Calculated properties

ZnTe (F$\bar{4}$3m); PBEsol, with HSE06's band energies; acoustic phonons' share of the electrons' resistance, to the nearest 5%: 5 %; momentum relaxation time of electrons: 89 fs; electron mobility from full matrix elements, along the best axis: 1300 cm²/(V s); size of the Seebeck coefficient with 10¹⁸ electrons per cm³, by that model: 200 μV/K; electrons' density-of-states mass on HSE06's bands: 0.12 mₑ; acoustic phonons' share of the holes' resistance, to the nearest 5%: 10 %
CaCu5 (P6/mmm), (11-21) surface; r2SCAN meta-GGA; surface energy: 1.31 J/m2
(112) Ta$_{2}$Nb$_{3}$Mo$_{2}$ surface (I4mm); r2SCAN meta-GGA; surface energy: 2.72 J/m2
TaNbO4 (I41/a); r2SCAN meta-GGA; volume: 11.8 Å³/atom
MnAl2O4 spinel (Fd-3m), (210) surface; r2SCAN+U (remark: may be polar); surface energy: 2.00 J/m2
CoAl2O4 (Fd-3m); r2SCAN meta-GGA; theoretical band gap: 2.28 eV [lab value: CoAl2O4 (Fd-3m): band gap = 3.9 eV (powder, nanostructure, diffuse reflectance)]
wurtzite MgS; DFT (PBEsol); formation energy: -1.42 eV/atom [lab value: MgS (Fm-3m): formation enthalpy = -346 kJ/mol, or -1.793 eV/atom (298.15 K)]
Ac$_{3}$Mg$_{2}$Zn$_{9}$ (Immm); r2SCAN+rVV10; formation energy: -0.28 eV/atom